Crystal	Symmetry	Method	Remark	Calculated SOC-corrected band gap [eV]	lab value
cubic barium platinum phosphide (BaPtP)	P213	r2SCAN meta-GGA	-	0.00	band gap = 0 eV (a metal, no gap)
tetragonal Ta-W compound Ta8W	I4/mmm	r2SCAN meta-GGA	-	0.00	-
NdSbTe	P4/nmm	r²SCAN+rVV10	4f levels left out	0.00	-
cubic Pu-Pb compound Pu3Pb	Pm-3m	r2SCAN meta-GGA	-	0.00	-
SnGe3	P-4m2	r2SCAN meta-GGA	-	0.00	-